Calculated properties

Calculations on Ca3NCl3 (Pm-3m) (at 1 GPa) with HSE06@PBE yield a theoretical bandgap of 2.74 eV.
With LDA+U, we obtain for Pb2HfTiO6 (P4/mmm) a theoretical bandgap of 2.04 eV.
Calculations on a freestanding sheet of indium monosulfide with HSE06@PBE yield a theoretical bandgap of 2.76 eV.
Calculations on gamma-copper(I) chloride with revTPSS yield a theoretical bandgap of 0.57 eV. Experimentally, it has a band gap of 3.4 eV.
Calculations on SnSi7C4Ge4 (P3m1) (+0.8% biaxial strain in the (0001) plane) with DFT-PBEsol yield a theoretical bandgap of 0.00 eV.
With LAK, we obtain for Hf₃WSi₂ (#5) a theoretical bandgap of 0.00 eV.
Calculations on ordered Sn₀.₂Si₀.₈C (#156) (ε_[0001] = -1%, uniaxial) with DFT-PBEsol yield a theoretical bandgap of 0.95 eV.
With LAK, we obtain for ordered HgS₀.₂Te₀.₈ (#160) a theoretical bandgap of 0.00 eV.
Calculations on SrSnTi₂O₆ (#123) with r²SCAN+rVV10 yield a theoretical bandgap of 1.82 eV.
Calculations on yttrium disilicide (#191) (under biaxial strain of +2% in the (0001) plane) with PBEsol+SOC yield a theoretical bandgap of 0.00 eV. In experiments on unstrained YSi2 (phase not stated), the band gap is 0 eV (metallic, no gap).
Calculations on InAl2N3 (Cm) with B3LYP yield a theoretical bandgap of 3.24 eV.
With LDA (VWN), we obtain for rhombohedral perovskite lanthanum aluminate (at p = 2 GPa) a theoretical bandgap of 3.94 eV. Measurements on LaAlO3 (perovskite, R-3c) at ambient pressure find a band gap of 5.6 eV.
With PBE+D3, we obtain for InAl₂PAs₂ (#8) a theoretical bandgap of 1.27 eV.
With DFT-PBE, we obtain for W4S5Se3 (Pm) a theoretical bandgap of 0.86 eV.
With GW (G₀W₀@PBE), we obtain for perovskite cesium calcium fluoride a theoretical bandgap of 10.54 eV.
With GFN1-xTB (tight binding), we obtain for niobium diselenide (#194) (at p = 1 GPa) a theoretical bandgap of 0.00 eV. Experiment gives NbSe2 (2H, P63/mmc) at ambient pressure a band gap of 0 eV (a metal, no gap).